Q: What does HSEsol give for Pb$_{3}$SnTi$_{2}$O$_{9}$ (No. 123)?
A: The calculated energy band gap is 2.95 eV.

Measurements on unstrained SrTiO3 (Pm-3m) find a band gap of 3.2 eV (powder, photoelectrochemical photocurrent spectrum).
Task: estimate the PBE+U result for cubic SrTiO3 (Pm-3m) (-0.8% uniaxial strain along [111]).
Answer: calculated energy band gap 2.05 eV

Measurements on PtAl (P213) find a band gap of 0 eV (a metal, no gap).
Task: estimate the PW91 result for B20 PtAl (No. 198).
Answer: calculated energy band gap 0.00 eV

Task: estimate the HSE06@PBE result for Ga$_{2}$AlSb$_{3}$ (No. 44).
Answer: calculated energy band gap 0.82 eV